At the HSE06 level, In2TeO6 (space group P321) shows a calculated band-gap energy of 3.09 eV.

At the r2SCAN+rVV10 level, zinc-blende cuprous chloride (space group F-43m, #216) shows a calculated band-gap energy of 0.95 eV. Experimentally, it has a band gap of 3.4 eV (sphalerite, 4.2 K, direct).

At the r2SCAN level, Ta2Ni3S8 (space group Pbam, #55) shows a calculated band-gap energy of 0.71 eV.

At the HSE06 level, GdVO4 (space group I41/a) shows a calculated band-gap energy of 4.46 eV.

At the HSE06 level, Ba2ZnMoO6 (space group Fm-3m, #225) shows a calculated band-gap energy of 3.74 eV.

At the HSE06 level, Zn2HfO4 (space group P4_122, #91) shows a calculated band-gap energy of 4.64 eV.

According to HSEsol, TiSn2O4 (space group P4_2/mbc, #135) has a calculated band-gap energy of 1.88 eV. Experimentally, it has an optical gap of 1.5 eV (roughly, the onset of the photovoltage, at an unstated temperature, by surface photovoltage spectroscopy, on a powder).

According to HSE06, Ag2BeGeS4 (space group I-4, #82) has a calculated band-gap energy of 2.70 eV.

At the DD-RSH-CAM with spin-orbit coupling level, RuMo2Se4 (space group P-1, #2) shows a calculated band-gap energy of 0.78 eV. Measurements on RuMo2Se4 (Chevrel phase, R-3) find a band gap of 1.3 eV.

At the r2SCAN level, Hf3Pd12Zn (space group P4/mmm) shows a calculated band-gap energy of 0.00 eV.

According to HSE06, KAs (space group P2_12_12_1, #19) has a calculated band-gap energy of 1.37 eV.

At the r2SCANh level, Sr20BiAu7O32 (space group I-42m, #121) shows a calculated band-gap energy of 1.25 eV.

At the HSE06 level, GeSiSe3 (space group P2_1/c, #14) shows a calculated band-gap energy of 2.50 eV.

At the HSE06 level, CaAsP2 (space group P-1, #2) shows a calculated band-gap energy of 0.44 eV.

At the an optimally tuned hybrid with spin-orbit coupling level, As2TeSe2 (space group P2_1/c, #14) shows a calculated band-gap energy of 2.00 eV. In experiments on As2TeSe2 (amorphous), the optical gap is 1.0 eV (298 K, glass; edge at 15% transmission, 0.178 cm thick (absorption about 8 cm-1), optical transmission).

According to r2SCAN, Gd2SnO5 (space group Pnma) has a calculated band-gap energy of 3.28 eV.

At the HSE06 level, Pb2Bi2S5 (space group Pnma, #62) shows a calculated band-gap energy of 1.75 eV.

According to DD-RSH-CAM with spin-orbit coupling, Mg5SeS4 (space group I4/mmm, #139) has a calculated band-gap energy of 4.03 eV.

According to HSE06, Tl4ThTe4 (space group C2/m, #12) has a calculated band-gap energy of 1.75 eV.

At the r2SCAN level, Sb4Te2Se (space group R-3m, #166) shows a calculated band-gap energy of 0.00 eV.

At the HSE06 level, grattarolaite (Fe3O3(PO4)) shows a calculated band-gap energy of 3.85 eV.

At the r2SCAN level, Co2Ir (space group P-3m1, #164) shows a calculated band-gap energy of 0.00 eV.

According to DD-r2SCANH with spin-orbit coupling, barium tritelluride (space group P-42_1m, #113) has a calculated band-gap energy of 1.46 eV.

At the DD-r2SCANH with spin-orbit coupling level, orthorhombic Y2TiO5 (space group Pnma, #62) shows a calculated band-gap energy of 6.22 eV.